Ag2MgGeO4 (I-4) by G0W0 with spin-orbit coupling => calculated electronic band gap 2.26 eV
ruarsite (RuAsS) by DFT-HSE06 => calculated electronic band gap 1.57 eV [experiment: optical gap 1.2 eV (arsenopyrite type, 298 K, approximate, diffuse reflectance)]
monoclinic BiSb3Se6 (P2_1/m) by G0W0 with spin-orbit coupling => calculated electronic band gap 0.66 eV
trigonal sodium zinc molybdenum oxide Na2Zn2Mo2O9 (P-3c1) by DFT-HSE06 => calculated electronic band gap 3.79 eV
rhombohedral zinc indium telluride Zn3In2Te6 (R3) by DFT-HSE06 => calculated electronic band gap 1.56 eV
triclinic Ba16Sn7CS32 (P1) by DD-r2SCANH with r2SCAN's spin-orbit coupling => calculated electronic band gap 3.54 eV
LaY3Bi8Ta4O28 (P2/m) by r2SCANh => calculated electronic band gap 3.42 eV
Sc4Hf12N15F (Im-3m), no spin by DFT-r2SCAN => calculated electronic band gap 0.00 eV
fresnoite-type Rb2V3O8 by DFT-HSE06 => calculated electronic band gap 2.94 eV
tetragonal NbSiO4 (I4_1/amd) by DFT-HSE06 => calculated electronic band gap 2.25 eV
rhombohedral intermetallic ThHf2Co9 (R-3m) by DFT-r2SCAN => calculated electronic band gap 0.00 eV
PtGeTe (P213) by DFT-HSE06 => calculated electronic band gap 0.50 eV
TiFeBe2 (Fm-3m) by DFT-r2SCAN => calculated electronic band gap 0.00 eV
orthorhombic yttrium iron hydride YFeH4 (Cmcm) by DFT-HSE06 => calculated electronic band gap 0.14 eV
monoclinic barium lanthanum gallium oxide Ba6La2Ga4O15 (Cc) by DFT-HSE06 => calculated electronic band gap 5.18 eV
monoclinic Na2Y2B2TeO10 (P2_1/c) by r2SCAN+rVV10 => calculated electronic band gap 3.90 eV
FeSi-type RuSi by G0W0 with spin-orbit coupling => calculated electronic band gap 0.37 eV [experiment: band gap 0.31 eV (activated resistivity)]
MgAu2F8 (P21/c) by DFT-HSE06 => calculated electronic band gap 4.18 eV
monoclinic KHo(CO3)2 (C2/c) by DFT-HSE06 (remark: 4f levels left out) => calculated electronic band gap 6.28 eV
olivine-type Ca2SiS4 by GW (G0W0 from r2SCAN) => calculated electronic band gap 5.34 eV
rhombohedral magnesium cadmium oxide MgCdO2 (R-3m) by DFT-HSE06 => calculated electronic band gap 2.93 eV
trigonal YGaTeO6 (P-31c), start: r²SCAN by GW (G0W0 from r2SCAN) => calculated electronic band gap 6.09 eV
orthorhombic barium tin oxide Ba3SnO4 (Pmn2_1) by DFT-HSE06 => calculated electronic band gap 2.90 eV
tetragonal HfGeS (P4/nmm) by r2SCAN+rVV10 => calculated electronic band gap 0.00 eV